Simulation summary

Mg1 S2 Zn1 (space group P3m1), P = 2 GPa
functional: mBEEF
volume: 21 Å³ per atom

Zn2SiO4 phase II
functional: PBEsol
volume: 11 Å³ per atom
expt.: Zn2SiO4 (R-3): volume 12.52 Å³/atom (diffraction)

Hg4 Se2 Te5 Zn3 (space group R3m), (11-20) plane strained biaxially by +2.4%
functional: PET-OMAD-S (machine-learned potential)
volume: 31 Å³ per atom

Al1 As1 S1 Zn1 (space group R3m), (0001) plane strained biaxially by -2.4%
functional: r²SCAN
volume: 21 Å³ per atom

half-Heusler HfPdSn
functional: PET-OMat-S (machine-learned potential)
volume: 21 Å³ per atom
expt.: volume 20.83 Å³/atom (diffraction)

Mg4IrCuGe2 (space group P-6m2)
functional: r²SCAN
volume: 17 Å³ per atom

B1 In2 P3 (space group I-4m2), (001) plane strained biaxially by -1.2%
functional: AM05
volume: 20 Å³ per atom

C1 Nb1 V1 (space group P2_1/m)
functional: LDA
volume: 12 Å³ per atom

As1 Au2 Ca4 P1 (space group P2/m)
functional: r²SCAN+D3(BJ)-ATM
volume: 27 Å³ per atom

Al2 As5 In5 Sb2 (space group R3m)
functional: r²SCAN
volume: 29 Å³ per atom

Cd1 Hg1 S2 (space group Cm)
functional: r²SCAN
volume: 26 Å³ per atom

Cu2 Ni2 Sn1 (space group I4mm)
functional: HSE06
volume: 13 Å³ per atom

InAl3P3Sb (space group P3m1)
functional: PET-OMat-S (machine-learned potential)
volume: 24 Å³ per atom

TiAl2 (space group Cmmm)
functional: LAK
volume: 16 Å³ per atom
expt.: volume 16.09 Å³/atom (diffraction)

Cd5 S1 Te4 (space group R3m), -0.8% uniaxial strain parallel to [1-100]
functional: CHGNet 0.3.0 (machine-learned potential)
volume: 34 Å³ per atom

Ba3 S4 Sn1 (space group Pmm2), P = 8 GPa
functional: r²SCAN+SOC
volume: 26 Å³ per atom